Within r2SCAN+U, Li₃Ni₄F₁₈ in R3 is found to have a volume per atom of 10.4 Å3/atom. Within DFT (r2SCAN), Mn3Ni6Ge4 in P6/mmm is found to have a volume per atom of 13.2 Å3/atom. ScO(OH) in Cmc21 was studied in r2SCAN+rVV10, where its volume per atom equals 10.5 Å3/atom. Within DFT (r2SCAN), Ba₂Cr₃CoAs₄ in C2/m is found to have a volume per atom of 22.6 Å3/atom. Li5BrCl4 in R-3m was studied in DFT (PBE), where its volume per atom equals 17.8 Å3/atom. BaMg₂Cu₂Sn₂ in R3̄m was studied in DFT (r2SCAN), where its volume per atom equals 24.0 Å3/atom. Experimentally, BaZr(BO3)2 (R3c) has a volume of 13.07 Å³/atom (diffraction). barium zirconium borate (BaZr(BO₃)₂) in R3̄m was studied in DFT (r2SCAN), where its volume per atom equals 13.1 Å3/atom. Cs₂P₄O₁₁ in C2 was studied in DFT (r2SCAN), where its volume per atom equals 19.0 Å3/atom. sodium dihydrogen phosphide (NaPH₂) in P4₂/mnm was studied in DFT (r2SCAN), where its volume per atom equals 18.4 Å3/atom. Within r2SCAN+rVV10, GdBrCl in R3m is found to have a volume per atom of 27.9 Å3/atom. Measurements on Li2CaSiO4 (I-42m) find a volume of 10.33 Å³/atom (diffraction). lithium calcium silicate (Li₂CaSiO₄) in I4̄2m was studied in DFT (r2SCAN), where its volume per atom equals 10.2 Å3/atom. Within DFT (r2SCAN), HfFe6Ga6 in Immm is found to have a volume per atom of 13.8 Å3/atom.